Computed values

Cd2O2HF (space group R-3m) by HSE06+D3 -> volume 11.8 Å³/atom
MnIrTe4 (space group P-3m1) by r²SCAN -> volume 26.1 Å³/atom
AlBiO3 (space group R-3) by r2SCAN+rVV10 -> volume 14.1 Å³/atom
Sn2GaIr (space group Cmce) by r²SCAN -> volume 20.8 Å³/atom
K2MnAlO4 (space group I-4) by r2SCAN+U -> volume 14.4 Å³/atom
Bi5AgNi4 (space group Cmcm) by r2SCAN+rVV10 -> volume 20.2 Å³/atom
Al3CoNb2 (space group P4332) by r²SCAN -> volume 14.7 Å³/atom
Zr3Ge (space group P42/n) by r²SCAN -> volume 21.1 Å³/atom
Sn16Ni16Zr15Sb (space group I-43m) by r²SCAN -> volume 19.1 Å³/atom
InZrNaB (space group P-3m1) by r2SCAN+rVV10 -> volume 19.4 Å³/atom
Ni12Hf2P7 (space group P-6) by r²SCAN -> volume 11.7 Å³/atom
CuLiSi2B12 (space group R3m) by r²SCAN -> volume 8.8 Å³/atom
Cs3TiS3 (space group C2/m) by r²SCAN -> volume 35.8 Å³/atom
ordered Hf0.5Zr0.5O2 (space group P-4m2) by r²SCAN -> volume 11.2 Å³/atom
Al5Sc4YLa5SiO23N (space group C2) by HSE -> volume 12.6 Å³/atom
ZnF2 (space group I-42d) by HSE -> volume 25.5 Å³/atom; vs observed: ZnF2 (P42/mnm): volume 11.56 Å³/atom (293 K, diffraction)
Ti3C2Bi2 (space group R-3m) by r2SCAN+rVV10 -> volume 16.9 Å³/atom
InGaP2 (space group P-42c), no spin by r²SCAN -> volume 22.9 Å³/atom
Pb26RbSe26F (space group Fm-3m) by HSEsol -> volume 28.3 Å³/atom
Ta4Mg9Li10O24 (space group P1) by r²SCAN -> volume 9.5 Å³/atom
Ta8N13 (space group Pmm2), spin polarisation off by r²SCAN -> volume 13.0 Å³/atom
BeZnSe2 (space group Pmc21) by HSEsol -> volume 19.4 Å³/atom
Ti3Bi4O12 (space group I-43d) by r²SCAN -> volume 16.5 Å³/atom; vs observed: Ti3Bi4O12 (Fmmm): volume 12.97 Å³/atom (diffraction)
GdLiK2H6 (space group Fm-3m) by r2SCAN+rVV10 -> volume 15.6 Å³/atom
wurtzite AgBr (space group P63mc) by r2SCAN+rVV10 -> volume 29.8 Å³/atom; vs observed: AgBr (Fm-3m): volume 24.04 Å³/atom (diffraction)
NdTa2O6F (space group Imma) by r2SCAN+rVV10 -> volume 14.2 Å³/atom
RuLaNaH6 (space group F-43m) by r²SCAN -> volume 10.8 Å³/atom
SiC (space group R-3m) by r²SCAN -> volume 10.5 Å³/atom; vs observed: SiC (R3m): volume 10.33 Å³/atom (diffraction)
AgNa2Sb (space group Cmcm) by r2SCAN+rVV10 -> volume 25.5 Å³/atom; vs observed: volume 26.50 Å³/atom (diffraction)
ThNdB2CN3 (space group R32) by r²SCAN -> volume 12.8 Å³/atom
Cs20Ag2Cu8GeNb8MoTe40 (space group C2) by r²SCAN -> volume 40.9 Å³/atom
AlZnCo2 (space group Fm-3m) by r²SCAN -> volume 11.5 Å³/atom